DFT results

According to HSEsol, zinc-blende ZnS (remark: of the electrons alone, at long wavelengths) has a refractive index of 2.29 and a birefringence of 0.000. Experiment gives ZnS (F-43m) a refractive index of 2.37 (sphalerite, at 589 nm). Experiment gives ZnS (wurtzite, P63mc) a size of the birefringence of 0.004 (single crystal, at 1400 nm).
At the r2SCAN+rVV10 with independent particles and HSE06's gap, at long wavelengths level, NaCl-type BaSe (on the r2SCAN+rVV10 structure) shows a refractive index of 2.19 and a birefringence of 0.000. As measured, it has a refractive index of 2.26 (at 589 nm).
At the r2SCAN level, KClO4 (Pnma) (remark: of the electrons alone, at long wavelengths) shows a refractive index of 1.48 and a birefringence of 0.00391. Experimentally, it has a refractive index of 1.47 (orthorhombic, at 589 nm, anisotropic crystal).
At the HSE06 level, zircon-type ZrSiO4 (remark: of the electrons alone, at long wavelengths) shows a refractive index of 1.92 and a birefringence of 0.0560. In the lab, it shows a refractive index of 1.952 (zircon, at 589 nm, mean refractive index) and a size of the birefringence of 0.06 (zircon, single crystal, at 589 nm).
At the PBEsol+U level, HoFeO3 (#62) (remark: of the electrons alone, at long wavelengths, on the crystal relaxed again in that, with a U of 3.5 eV on Fe) shows a refractive index of 2.53 and a birefringence of 0.0843. Experiment gives it a size of the birefringence of 0.042 (orthorhombic perovskite, at 633 nm).
According to r2SCAN, chrysoberyl (BeAl2O4) (on the r2SCAN+rVV10 structure) (remark: of the electrons alone, at long wavelengths) has a refractive index of 1.73 and a birefringence of 0.00692. Experimentally, it has a refractive index of 1.74 (chrysoberyl, at 589 nm, birefringent) and a size of the birefringence of 0.009 (chrysoberyl, single crystal, natural gem).
According to PBE, beta-CdP2 (P43212) (remark: of the electrons alone, at long wavelengths) has a refractive index of 3.15 and a birefringence of 0.0985. In the lab, it shows a refractive index of 3.422 (single crystal, at 632.8 nm, in the basal plane, 293 K).
According to HSE06, francisite (BiCu3O2(SeO3)2Cl) (on the r2SCAN+D4 structure) (remark: on the structure from r²SCAN+D4, of the electrons alone, at long wavelengths) has a refractive index of 1.99 and a birefringence of 0.0918.
According to BLYP, double perovskite La2MgTiO6 (remark: of the electrons alone, at long wavelengths) has a refractive index of 2.25 and a birefringence of 0.0341.
At the B3LYP level, α-BiB3O6 (C2) (remark: it relaxed far from the starting structure; of the electrons alone, at long wavelengths) shows a refractive index of 1.74 and a birefringence of 0.156. When it is measured, the refractive index is 1.7854 (single crystal, middle principal value).
According to r2SCAN, paraelectric SbSI (on the r2SCAN+rVV10 structure) (remark: of the electrons alone, at long wavelengths) has a refractive index of 3.01 and a birefringence of 0.952. Experimentally, SbSI (phase not stated) has a refractive index of 3.8 (greatest principal value).
According to r2SCAN+rVV10 with independent particles and HSE06's gap, chalcopyrite CdGeAs2 (on the r2SCAN+rVV10 structure) (remark: at long wavelengths) has a refractive index of 3.64 and a birefringence of 0.109. In the lab, CdGeAs2 (I-42d) shows a refractive index of 3.4 (crystalline, long-wavelength limit) and a size of the birefringence of 0.1167 (at 2880 nm, optically positive, prism).
At the HSE06+D3 level, wolframite-type NiWO4 (remark: D3 may have made this false; of the electrons alone, at long wavelengths) shows a refractive index of 2.22 and a birefringence of 0.119.
According to HSE06, BaNd2CuO5 (#127) (on the r2SCAN+D4 structure) (remark: on the structure from r²SCAN+D4, of the electrons alone, at long wavelengths) has a refractive index of 2.11 and a birefringence of 0.0234.
According to PBEsol, Li2SO4·H2O (#4) (remark: of the electrons alone, at long wavelengths) has a refractive index of 1.51 and a birefringence of 0.0388. In the lab, it shows a refractive index of 1.477 (monoclinic, at 589 nm, middle principal value) and a size of the birefringence of 0.024 (single crystal, at 1064 nm).
According to PBE+D3, NiTa2O6 (P42/mnm) (remark: of the electrons alone, at long wavelengths) has a refractive index of 2.58 and a birefringence of 0.0624.
At the BLYP level, NaBrO3 (#198) (remark: of the electrons alone, at long wavelengths) shows a refractive index of 1.64 and a birefringence of 0.000. When it is measured, the refractive index is 1.617 (single crystal, at 589 nm, 298 K).
According to PBEsol, BaCuB2O5 (C2) (remark: of the electrons alone, at long wavelengths) has a refractive index of 2.04 and a birefringence of 0.552.
According to BLYP, orthorhombic BiTaO4 (remark: of the electrons alone, at long wavelengths) has a refractive index of 2.36 and a birefringence of 0.0660.
At the HSEsol level, CsCl-type CsBr (#221) (remark: of the electrons alone, at long wavelengths) shows a refractive index of 1.73 and a birefringence of 0.000. In experiments on it, the refractive index is 1.67 (infrared optical material).
At the r2SCAN level, BiSbTeSe2 (#160) (on the r2SCAN+D4 structure) (remark: of the electrons alone, at long wavelengths) shows a refractive index of 4.50 and a birefringence of 1.19.
At the BLYP level, rock-salt KBr (remark: of the electrons alone, at long wavelengths) shows a refractive index of 1.56 and a birefringence of 0.000. As measured, KBr (Fm-3m) has a refractive index of 1.54 (infrared window material).
According to r2SCAN, LiGaO2 (#33) (on the r2SCAN+rVV10 structure) (remark: of the electrons alone, at long wavelengths) has a refractive index of 1.76 and a birefringence of 0.0314. In experiments on it, the refractive index is 1.7604 (single crystal, at 660 nm, greatest principal value).
According to LDA, chloropyromorphite (Pb5(PO4)3Cl) (remark: of the electrons alone, at long wavelengths) has a refractive index of 2.14 and a birefringence of 0.00446. When it is measured, the refractive index is 2.058 (pyromorphite, at 589 nm) and the size of the birefringence is 0.012 (pyromorphite, at 589 nm).
According to r2SCAN+D3, layered perovskite Nd2Ti2O7 (remark: of the electrons alone, at long wavelengths) has a refractive index of 2.26 and a birefringence of 0.0997.
According to HSEsol, rhombohedral Sb2Te3 (#166) (remark: of the electrons alone, at long wavelengths) has a refractive index of 6.13 and a birefringence of 1.51. When Sb2Te3 (R-3m) is measured, the refractive index is 9 (trigonal).
According to revPBE, Ca2InNbO6 (P21/c) (remark: of the electrons alone, at long wavelengths) has a refractive index of 2.19 and a birefringence of 0.0296.
At the r2SCAN with independent particles and HSE06's gap, at 589 nm level, niningerite (MgS) (on the r2SCAN structure) shows a refractive index of 2.32 and a birefringence of 0.000. When it is measured, the refractive index is 2.268 (at 589 nm, 298 K).
According to r2SCAN with independent particles and HSE06's gap, at 589 nm, cubic ZnSe (on the r2SCAN structure) has a refractive index of 2.63 and a birefringence of 0.000. Measurements on it find a refractive index of 2.4 (infrared).
According to r2SCAN0, fluorite CeO2 (remark: of the electrons alone, at long wavelengths) has a refractive index of 2.31 and a birefringence of 0.000. In the lab, it shows a refractive index of 2.2 (fluorite, infrared).
According to PBEsol, BaFeF4 (#36) (remark: of the electrons alone, at long wavelengths) has a refractive index of 1.73 and a birefringence of 0.101.
According to HSE06+D3, perovskite RbMnF3 (#221) (remark: of the electrons alone, at long wavelengths) has a refractive index of 1.51 and a birefringence of 0.000. Experiment gives it a refractive index of 1.483 (powder, at 589 nm, grain immersion).